{"compound": "Ge4 S1 Se3", "space_group": "Pm, monoclinic", "system": "under biaxial strain of -1% in the (001) plane", "method": "rev-vdW-DF2", "remark": "doubtful", "hole mass (harmonic mean over directions) [m_e]": 0.563}
{"compound": "half-Heusler ZrCoBi", "system": "under biaxial strain of +3% in the (110) plane", "method": "DFT (PBE)", "hole mass (harmonic mean over directions) [m_e]": 0.380, "energy relative to the unstrained cell [meV/atom]": 21.83, "mean in-plane stress, positive in tension [GPa]": 5.590}
{"compound": "F6 Na1 Pb2 Rb1", "space_group": "P4/mmm, tetragonal", "method": "revPBE+D3(BJ)", "hole mass (harmonic mean over directions) [m_e]": 1.323}
{"compound": "Ag1 Ga1 Mg2 Se4", "space_group": "Pmn2₁, orthorhombic", "system": "under biaxial strain of +3.6% in the (010) plane", "method": "optB86b-vdW", "hole mass (harmonic mean over directions) [m_e]": 0.427}
{"compound": "Sn2AsPCl2", "system": "sheet", "method": "DFT (r2SCAN)", "hole mass (harmonic mean over directions) [m_e]": 0.231}
{"compound": "Mg2CdZnS4", "space_group": "Pm", "system": "+2.25% biaxial strain in the (010) plane", "method": "DFT (PBEsol)", "hole mass (harmonic mean over directions) [m_e]": 0.447, "energy relative to the unstrained cell [meV/atom]": 6.913, "mean in-plane stress, positive in tension [GPa]": 2.318}
{"compound": "Hf1 S4 Sn1", "space_group": "P3̄m1, trigonal", "system": "-1.6% uniaxial deformation along [112̄0]", "method": "optB88-vdW", "remark": "doubtful", "hole mass (harmonic mean over directions) [m_e]": 0.403}
{"compound": "O6 Sc3 Y1", "space_group": "R3, rhombohedral", "system": "+1.6% uniaxial deformation along [0001]", "method": "DFT (PBE)", "remark": "doubtful", "hole mass (harmonic mean over directions) [m_e]": 1.994}
{"compound": "CdZnTe2", "space_group": "P-4m2", "system": "-1.2% biaxial strain in the (110) plane", "method": "DFT (r2SCAN)", "hole mass (harmonic mean over directions) [m_e]": 0.215, "energy relative to the unstrained cell [meV/atom]": 1.516, "mean in-plane stress, positive in tension [GPa]": -0.648}
{"compound": "hexagonal La₂O₃", "method": "PBE+D3(BJ)", "remark": "doubtful", "hole mass (harmonic mean over directions) [m_e]": 1.971}
{"compound": "Ge1 N3 O2 Y3", "space_group": "Fmm2, orthorhombic", "system": "under biaxial strain of +0.75% in the (001) plane", "method": "DFT (r2SCAN)", "hole mass (harmonic mean over directions) [m_e]": 0.994, "energy relative to the unstrained cell [meV/atom]": 1.287, "mean in-plane stress, positive in tension [GPa]": 2.442}
{"compound": "F6 La1 Lu1", "space_group": "P2/m, monoclinic", "method": "DFT (PBE)", "hole mass (harmonic mean over directions) [m_e]": 3.760}
{"compound": "Al1 C1 Na3 Se1", "space_group": "Ima2, orthorhombic", "system": "(001) biaxial strain, ε∥ = +2%, ε⊥ = 0", "method": "DFT (PBEsol)", "hole mass (harmonic mean over directions) [m_e]": 1.743, "energy relative to the unstrained cell [meV/atom]": 2.930, "mean in-plane stress, positive in tension [GPa]": 1.283}
{"compound": "Br2 Cl1 Ge3 I6 Rb3", "space_group": "Cm, monoclinic", "system": "under biaxial strain of +1.5% in the (001) plane", "method": "DFT (PBEsol)", "hole mass (harmonic mean over directions) [m_e]": 0.067, "energy relative to the unstrained cell [meV/atom]": 1.054, "mean in-plane stress, positive in tension [GPa]": 0.316}
{"compound": "Ba3 Hf2 O9 Sn1", "space_group": "Cmmm, orthorhombic", "system": "P = 10 GPa", "method": "DFT-LDA", "remark": "doubtful", "hole mass (harmonic mean over directions) [m_e]": 1.078}
{"compound": "Sn2S3Se", "space_group": "Imm2", "system": "+2.4% uniaxial strain along [100]", "method": "vdW-DF", "remark": "doubtful", "hole mass (harmonic mean over directions) [m_e]": 1.431}
{"compound": "Al1 Ga1 N2", "space_group": "C2, monoclinic", "method": "RPBE", "hole mass (harmonic mean over directions) [m_e]": 0.475}
{"compound": "Al1 Bi1 Li1 Nb1 O6", "space_group": "Pm, monoclinic", "method": "DFT (PBEsol)", "remark": "doubtful", "hole mass (harmonic mean over directions) [m_e]": 1.614}
{"compound": "BaSnS3", "space_group": "P63/mmc", "method": "DFT (r2SCAN)", "hole mass (harmonic mean over directions) [m_e]": 0.641}
{"compound": "Ba1 O6 Sr1 Zr2", "space_group": "P4/mmm, tetragonal", "method": "DFT (r2SCAN)", "remark": "doubtful", "hole mass (harmonic mean over directions) [m_e]": 1.282}
{"compound": "defect chalcopyrite ZnGa₂S₄", "system": "+1% uniaxial deformation along [100]", "method": "DFT (r2SCAN)", "hole mass (harmonic mean over directions) [m_e]": 0.492, "energy relative to the unstrained cell [meV/atom]": 0.278, "uniaxial stress, positive in tension [GPa]": 0.502}
{"compound": "Hf1 O8 Si3", "space_group": "P2, monoclinic", "system": "under biaxial strain of +1.5% in the (001) plane", "method": "DFT-LDA", "remark": "doubtful", "hole mass (harmonic mean over directions) [m_e]": 2.277}
{"compound": "Ca1 La1 O4 Sc1", "space_group": "I4mm, tetragonal", "method": "DFT (PBEsol)", "remark": "doubtful", "hole mass (harmonic mean over directions) [m_e]": 1.339}
{"compound": "O6 Sn1 Sr2 Ti1", "space_group": "I4/m, tetragonal", "system": "+2% uniaxial deformation along [001]", "method": "DFT (PBE)", "remark": "doubtful", "hole mass (harmonic mean over directions) [m_e]": 1.899}
{"compound": "Li2CuTeS3I", "space_group": "Cm", "method": "PBE+D3", "hole mass (harmonic mean over directions) [m_e]": 0.783}
{"compound": "As2 Ga3 P1", "space_group": "Imm2, orthorhombic", "method": "DFT (PBEsol)", "hole mass (harmonic mean over directions) [m_e]": 0.131}
{"compound": "Br3 Cs1 Pb1", "space_group": "Amm2, orthorhombic", "system": "+1.2% uniaxial deformation along [010]", "method": "DFT-LDA", "hole mass (harmonic mean over directions) [m_e]": 0.199, "measured": "unstrained Br3 Cs1 Pb1 (Pnma): hole mass 0.24 m_e (single crystal, angle-resolved photoelectron spectroscopy)"}
{"compound": "Al3 N4 Sc1", "space_group": "Cm, monoclinic", "system": "under biaxial strain of +1% in the (100) plane", "method": "vdW-DF2", "hole mass (harmonic mean over directions) [m_e]": 2.551}
{"compound": "As5 O9 Rb3", "space_group": "P31m, trigonal", "method": "DFT (PBE)", "remark": "doubtful", "hole mass (harmonic mean over directions) [m_e]": 2.060}
{"compound": "H3 Lu1 O3", "space_group": "P6₃, hexagonal", "method": "TPSS", "remark": "doubtful: the cell may not be fully relaxed", "hole mass (harmonic mean over directions) [m_e]": 1.018}
{"compound": "Al2 As3 Ga2 P1", "space_group": "P4̄m2, tetragonal", "system": "under biaxial strain of +0.5% in the (001) plane", "method": "optB88-vdW", "hole mass (harmonic mean over directions) [m_e]": 0.184}
{"compound": "I1 K3 S1", "space_group": "R3, rhombohedral", "method": "PBE+D3(BJ)", "hole mass (harmonic mean over directions) [m_e]": 1.498, "shear modulus (Hill average) [GPa]": 5.42, "Young's modulus (Hill average) [GPa]": 14.30, "elastic constant C11 [GPa]": 20.60, "elastic constant C12 [GPa]": 10.46}